Computed values

[r2SCAN] orthorhombic chromium niobate (CrNbO₄) (Cmmm, No. 65): theoretical E_gap = 0.6 eV [lab value: CrNbO4 (alloy, P42/mnm): band gap 2.39 eV (UV-vis diffuse reflectance)]
[r2SCAN] tetragonal TiNi₆Si (P4/mmm, No. 123): V/N = 11 Å3/atom
[r2SCAN] tetragonal Zr₉Ni₁₁ (I4, No. 79), no spin: ΔHf = -0.4 eV atom⁻¹
[r2SCAN+U+rVV10] monoclinic CrSbF₈ (C2/c, No. 15): V/N = 17 Å3/atom
[r2SCAN] hexagonal CrIr₂Zn (P6₃/mmc, No. 194), no spin: crystal density = 15.55 g/cc, cohesion energy = 4.95 eV atom⁻¹, density of states at the Fermi level = 0.57 per eV per atom
[r2SCAN] orthorhombic K₂TiS₃ (Cmcm, No. 63): mass fraction released as S in the first step = 14.4 %
[PBE] monoclinic Si(SeO₃)₂ (P2₁/c, No. 14): V/N = 13 Å3/atom
[r2SCAN+rVV10 with independent particles and HSE06's gap, at 589 nm] orthorhombic CsTl₄BrF₄ (Cmmm, No. 65), gap: HSE06, wavelength: 589, thickness: 500: n at 589 nm (for ħω < direct Eg) = 2.05, optical birefringence at λ = 589 nm (provided ħω is below the direct bandgap) = 0.054
[r2SCAN+rVV10] trigonal SrGaCl (P-3m1, No. 164): crystal density = 3.77 g/cc, energy above the convex hull of competing phases = 95 meV atom⁻¹, cohesion energy = 3.76 eV atom⁻¹, density of states at the Fermi level = 0.17 per eV per atom
[r2SCAN0] tetragonal Cs₃Sr₂Cl₇ (I4/mmm, No. 139): magnetization M = 0.0 μB/atom
[r2SCAN] Fe3Sn (Pm-3m): V/N = 14 Å3/atom [lab value: Fe3Sn (P63/mmc): volume 13.98 Å³/atom (diffraction)]
[r2SCAN] VCo5PdPt (Amm2): ΔHf = -0.1 eV atom⁻¹